How well do first-principles methods describe inverse Heusler Fe2CoSi (F-43m)?

Lattice constant a. In the lab it is 5.64 Å (polycrystal, 295 K, powder X-ray diffraction). Calculations give 5.552 Å with MS2, 5.533 Å with GGA-PBEsol, 5.718 Å with HSE, 5.573 Å with rev-vdW-DF2, 5.545 Å with OFR2, 5.551 Å with r2SCAN+rVV10, 5.603 Å with GGA-PBE, 5.546 Å with HSE06+D3, 5.739 Å with r2SCAN0, 5.712 Å with PBE0, 5.579 Å with r2SCANh, 5.566 Å with r²SCAN, 5.622 Å with BEEF-vdW and 5.475 Å with DFT-LDA.

Net moment. In the lab it is 1.3 μB (saturation moment per atom, polycrystal, 1.8 K, SQUID magnetometry), 1.248 μB (saturation moment per atom, inverse Heusler Xa (Hg2CuTi type)) and 1.22 μB (saturation moment per atom, polycrystal, 5 K, SQUID magnetometry at 5 T). Calculations give 1.463 μB/atom with GAM, 1.312 μB/atom with r²SCAN, 1.525 μB/atom with HSE, 1.249 μB/atom with r2SCAN-L, 1.225 μB/atom with vdW-DF-cx, 1.23 μB/atom with optB86b-vdW, 1.224 μB/atom with PBEsol+SOC, 1.217 μB/atom with GGA-PBEsol, 1.518 μB/atom with HSE06+D3, 1.183 μB/atom with DFT-LDA, 1.24 μB/atom with GGA-PBE, 1.245 μB/atom with BLYP, 1.252 μB/atom with RPBE and 1.465 μB/atom with r2SCANh.